Formula; Symmetry; Case; Functional; Remark; Result; experimental value
Hf4GaP; I422; -; DFT-r2SCAN; -; heat of formation -0.82 eV per atom; -
PdPt; C2/m; -; DFT-PBEsol; without LO-TO splitting; maximum zone-center phonon frequency (no LO-TO splitting) 223 1/cm; -
Zr2VAl3; R-3m; -; AM05; -; magnetization M 0.00 Bohr magnetons per atom; -
Zn2MgSrBa2Se6; C2/m; -; DFT-r2SCAN; -; heat of formation -1.70 eV per atom; -
Te; Pm-3m; at 4.5 gigapascals; AM05; -; mean atomic volume 29.4 Å³/atom; Te (P3121) at ambient pressure: volume 34.00 Å³/atom (diffraction)
AlCu7; P-6m2; -; DFT-PBEsol; -; "phonon-induced electrical resistivity parallel to the basal plane at 300 K 4.088 uOhm cm; e-ph resistivity at 300 K (I ∥ c) 2.994 uOhm cm; λ 0.176; electron mean free path at 300 K 25.54 nm"; -
AlBN2; P3m1; -; SCAN+rVV10; -; mean atomic volume 8.2 Å³/atom; -
HgAg2GeS3Se; Cm; -; DFT (LDA); -; calculated band gap 0.00 eV; -